Simulation summary

Q: What does r2SCAN give for GaAl$_3$Te$_6$ [P1]?
A: The volume is 32.6 Å^3/atom.

Q: What does r2SCAN give for EuAuP [P63/mmc]?
A: The volume is 22.0 Å^3/atom.
Measurements on EuAuP (P63/mmc) find a volume of 22.17 Å³/atom (diffraction).

Task: estimate the HSEsol result for Cs$_2$AgCl$_4$ [Cmce].
Answer: volume 32.5 Å^3/atom

Task: estimate the r2SCAN result for Fe3AlO6 [Pc].
Answer: volume 10.2 Å^3/atom

Task: estimate the r2SCAN result for BaCu [P6$_3$/mmc].
Answer: volume 35.9 Å^3/atom

Q: What does PBE give for CeTiO4 [I41/amd]?
A: The volume is 14.3 Å^3/atom.

Q: What does r2SCAN+U+rVV10 give for inverse spinel Co$_2$TiO$_4$ [P4$_1$22]?
A: The volume is 10.8 Å^3/atom.

Task: estimate the r2SCAN+U result for FeVO$_3$ [P-1].
Answer: volume 10.4 Å^3/atom

Task: estimate the r2SCAN+rVV10 result for Li$_2$MgSiSe$_4$ [Pmn2$_1$].
Answer: volume 23.3 Å^3/atom

Task: estimate the r2SCAN+rVV10 result for EuAg$_2$SnSe$_4$ [I222].
Answer: volume 25.9 Å^3/atom

Task: estimate the r2SCAN+D4 result for Zr$_2$TiSe$_6$ [P-3m1].
Answer: volume 24.8 Å^3/atom

Q: What does PBE give for ZrMn2B2C [Cmmm]?
A: The volume is 10.0 Å^3/atom.

Q: What does PBE give for NiZrO$_3$ [P2$_1$/c] (no spin)?
A: The volume is 11.3 Å^3/atom.

Q: What does PBE give for EuMg$_2$As$_2$ [P-3m1]?
A: The volume is 24.4 Å^3/atom.

Task: estimate the r2SCAN result for CaY$_2$S$_4$ [I-42d].
Answer: volume 21.1 Å^3/atom

Task: estimate the PBE result for Sr(OCN)$_2$ [Fdd2].
Answer: volume 15.4 Å^3/atom